Crystal	Space group	Functional	Remark	Result	expt.
TlDy15O23(O2)	No. 1	HSE	4f levels left out	theoretical direct band gap 4.19 eV; theoretical band gap including spin-orbit coupling 4.11 eV	-
indium gallium sulfide InGaS3	No. 58	HSE	-	theoretical direct band gap 2.88 eV	InGaS3 (P61): band gap = 2.73 eV (imaging spectroscopic ellipsometry)
monoclinic Cu2GeS3	-	HSE	-	theoretical direct band gap 1.35 eV; theoretical band gap including spin-orbit coupling 1.34 eV; mass per unit volume 4.39 g/cm3; decomposition energy (negative if stable) -27 meV per atom	band gap = 1.59 eV (exciton photoluminescence), density = 4.36 g/cm³
Rh2(TeO3)3	No. 62	HSE	-	theoretical direct band gap 2.36 eV	-